Within DFT-LDA, Sn3Si5 (P-43m, No. 215) is found to have a volume of 24 Å3/atom.
MoAs (P-6m2, No. 187) was studied in PBEsol+DMFT, where its maximum dynamically screened moment of a d shell in the paramagnetic state equals 0.087 μB, its largest instantaneous d-shell magnetic moment equals 1.748 μB and its m*/m_band equals 1.117.
Within WC, AgBC4N4 (P-43m, No. 215) is found to have a computed bandgap energy of 4.2 eV.
In experiments on unstrained RhSn2 (I4/mcm), the volume is 19.25 Å³/atom (diffraction). Within rev-vdW-DF2, RhSn2 (Fm-3m, No. 225) ((001) in-plane biaxial strain of -2%) is found to have a volume of 22 Å3/atom.
Within EV93, Ga7P4As3 (R3m, No. 160) is found to have a CBM effective mass of 0.18 mₑ.
Rb2SnCl2I4 (C2/m, No. 12) was studied in PET-OMat-S (machine-learned potential) (remark: without LO-TO splitting), where its highest optical phonon frequency at Γ equals 251 cm^-1.
Within HSE06 hybrid DFT, GaAlTe2Se (Cm) is found to have a volume of 30 Å3/atom.
Within HSE06 hybrid DFT, SnCd4Se2Te3 (R3m) is found to have a computed bandgap energy of 0.0 eV.
Within GGA-PBEsol, GeTl2Se2O8 (R-3m, No. 166) (remark: without LO-TO splitting) is found to have a highest optical phonon frequency at Γ of 886 cm^-1.
SnPb3STeSe2 (Pmm2, No. 25) was studied in r2SCAN meta-GGA, where its formation enthalpy equals -0.5 eV atom⁻¹.
Al2Hf2O7 (C2/m, No. 12) was studied in r2SCAN+D3(BJ)-ATM, where its frequency of the lowest Γ-point optical mode (negative values denote imaginary frequencies) equals -87.94 cm^-1, its average high-frequency dielectric constant equals 3.597 and its n_avg (long-wavelength limit, mean over directions) equals 1.897.
Within r2SCAN meta-GGA, C3Si7 (I-4m2, No. 119) (remark: without LO-TO splitting) is found to have a highest optical phonon frequency at Γ of 792 cm^-1.